{"formula": "ZrBeB", "sg": "P-6m2", "case": "no spin", "xc": "r²SCAN", "volume [Å³ per atom]": 11.8}
{"formula": "MgTi₂O₄", "sg": "R3m, no. 160", "xc": "r²SCAN", "volume [Å³ per atom]": 10.9}
{"formula": "LiScCl3", "sg": "Fddd", "xc": "r²SCAN", "volume [Å³ per atom]": 20.9}
{"formula": "MgMoO₄", "sg": "P3₁21, no. 152", "xc": "r2SCAN+U", "volume [Å³ per atom]": 19.8, "observed": "MgMoO4 (C2/m): volume = 13.23 Å³/atom (293 K, diffraction)"}
{"formula": "LiBaI₂Br", "sg": "Cmcm, no. 63", "xc": "r²SCAN", "volume [Å³ per atom]": 34.8}
{"formula": "Ba₂LaSbO₆", "sg": "R-3, no. 148", "xc": "r²SCAN", "volume [Å³ per atom]": 16.2}
{"formula": "LiPO₂F₂", "sg": "Pnma, no. 62", "xc": "PBE0", "volume [Å³ per atom]": 12.0}
{"formula": "ThBeC", "sg": "Cmcm", "xc": "rev-vdW-DF2", "volume [Å³ per atom]": 16.5}
{"formula": "NaBaSb", "sg": "P6₃/mmc, no. 194", "xc": "r2SCAN+rVV10", "volume [Å³ per atom]": 34.5}
{"formula": "CeTiSi", "sg": "P4/nmm", "xc": "PBE", "volume [Å³ per atom]": 20.9}
{"formula": "wolframite-type ScTaO₄", "sg": "P2/c, no. 13", "xc": "r²SCAN", "volume [Å³ per atom]": 11.7}
{"formula": "NaMn₃Nb₄O₁₂", "sg": "Im-3, no. 204", "xc": "r²SCAN", "volume [Å³ per atom]": 11.5}